We ran HISS on Mo₆V(0001) surface (space group R3̄m) (6.3-Å-thick slab) and found that its average DOS within approximately ±0.2 eV of the Fermi level is 0.760 states/eV per atom. We ran rMS-RPBEl on a (001) film of Au2Ag8Zn (about 12 Å thick (on the ordered crystal's own axes)) and found that its average DOS within approximately ±0.2 eV of the Fermi level is 0.270 states/eV per atom. We ran DFT (LDA) on NbNiPZr(010) surface (space group P2₁/m) (5.3-Å-thick slab) and found that its average DOS within approximately ±0.2 eV of the Fermi level is 1.016 states/eV per atom. When the (100) surface of MnAu3 (space group I4/mmm) (8.0 Å film) is calculated with DFT-HSE06 (remark: doubtful), the average DOS within approximately ±0.2 eV of the Fermi level is 0.348 states/eV per atom. We ran r²SCAN+D3(BJ)-ATM on Al₄CuPt(100) surface (space group C2/m) (20.2-Å-thick slab) and found that its average DOS within approximately ±0.2 eV of the Fermi level is 0.358 states/eV per atom. We ran DFT-PBEsol on Au₃Ni₄ (space group I4/mmm) and found that its average DOS within approximately ±0.2 eV of the Fermi level is 1.230 states/eV per atom, its near-E_F spin polarization is -68.29 % and its largest atomic spin magnetic moment is 0.533 μ_B. We ran DFT-PBEsol on the (110) surface of Ti4FeRh (space group P4/mmm) (6.4 Å film) and found that its average DOS within approximately ±0.2 eV of the Fermi level is 1.189 states/eV per atom. When Hf₃MgN (space group Cmcm) is calculated with DFT-r2SCAN, the average DOS within approximately ±0.2 eV of the Fermi level is 0.547 states/eV per atom. We ran mTASK on the (001) surface of Y2RhAl4Ge2 (space group I4/mmm) (9.8 Å film) and found that its average DOS within approximately ±0.2 eV of the Fermi level is 0.520 states/eV per atom. When beta-BFe (space group Pnma) is calculated with DFT (LDA), the average DOS within approximately ±0.2 eV of the Fermi level is 0.807 states/eV per atom, the near-E_F spin polarization is -77.53 % and the largest atomic spin magnetic moment is 1.165 μ_B. When it is measured, the ordered moment is 1.1 μB (for Fe, 4 K, magnetisation). When the (110) surface of MgLa3Pt2AuIn2 (space group Amm2) (8.0 Å film) is calculated with DFT-HSE06, the average DOS within approximately ±0.2 eV of the Fermi level is 0.553 states/eV per atom. We ran DFT-r2SCAN on the (100) surface of GaAl2PAs2 (space group Immm) (5.4 Å film) and found that its average DOS within approximately ±0.2 eV of the Fermi level is 0.409 states/eV per atom. When CaIr₂Sn₂(110) surface (space group P4/nmm) (6.5-Å-thick slab) is calculated with DFT-HSE06, the average DOS within approximately ±0.2 eV of the Fermi level is 0.377 states/eV per atom. We ran DFT-PBEsol on the (001) surface of NiAu8 (space group I4/mmm) (4.0 Å film) (remark: doubtful) and found that its average DOS within approximately ±0.2 eV of the Fermi level is 0.588 states/eV per atom. When Au₅Cu₆Ni(010) surface (space group Cmmm) (17.5-Å-thick slab) is calculated with HISS, the average DOS within approximately ±0.2 eV of the Fermi level is 0.195 states/eV per atom. When Pd₂V(100) surface (space group Immm) (6.7-Å-thick slab) is calculated with HLE17, the average DOS within approximately ±0.2 eV of the Fermi level is 0.814 states/eV per atom, the near-E_F spin polarization is 51.39 % and the largest atomic spin magnetic moment is 2.717 μ_B.